Calculated properties

HSE06 run on Ba₃Th₂O₇ in I4/mmm, tetragonal finished: calculated least direct gap = 4.51 eV, calculated band gap with spin-orbit coupling = 3.92 eV, density = 6.98 g/cm³, energy above competing phases = 89 meV/atom
r2SCAN run on CsLiZrSe3 in Cmcm, no spin finished: calculated least direct gap = 1.39 eV
r2SCAN run on Ba₂YTaO₆ in Fm-3m, cubic finished: calculated least direct gap = 4.00 eV; vs measured: band gap 4.6 eV (powder, diffuse reflectance)
r2SCAN run on CsGdO₂ in P6₃/mmc, hexagonal finished: calculated least direct gap = 3.23 eV